1. cubic NaCuTe [F-43m]: PBE density 5.30 g/cm^3, formation energy with respect to competing phases 94 meV/atom, atomization energy per atom 2.75 eV per atom
2. orthorhombic KNaSe [Pnma]: r2SCAN+rVV10 volume 27 A^3/atom [experimental value: volume = 28.00 Å³/atom (diffraction)]
3. monoclinic NaMgMn(PO4)2 [Cm]: r2SCAN+U volume 11 A^3/atom
4. monoclinic Pb8FeSi6O21 [C2/c]: r2SCAN+U+rVV10 theoretical smallest valence-to-conduction band separation at the same k-point 1.35 eV
5. monoclinic NaGd2F7 [C2/m]: PBE magnetic moment 0.0 μB per atom
6. elpasolite Cs2KLuF6: HSE06 volume 21 A^3/atom
7. orthorhombic CsMnCu3As2 [Pnma]: r2SCAN+rVV10 volume 20 A^3/atom
8. monoclinic KB3O5 [Cc]: PBE volume 14 A^3/atom
9. monoclinic Sc3SbTe3 [P21/m]: HSE06 theoretical smallest valence-to-conduction band separation at the same k-point 0.31 eV
10. trigonal NaV2F6 [P312]: PBE+U (remark: the magnetic order is undecided) largest atom-resolved magnetic moment 2.26 μB, magnetisation μ0M 0.46 T, E(lowest non-FM order) − E(FM) 0.0 meV per magnetic atom
11. monoclinic ordered Sn0.6Ge0.4O2 [P21/c]: r2SCAN volume 11 A^3/atom
12. rhombohedral LaCo3 [R-3m]: r2SCAN largest atom-resolved magnetic moment 1.90 μB, magnetisation μ0M 0.00 T, abs((N_↑ − N_↓)/(N_↑ + N_↓)) at EF 0.0 %, E(lowest non-FM order) − E(FM) -16 meV per magnetic atom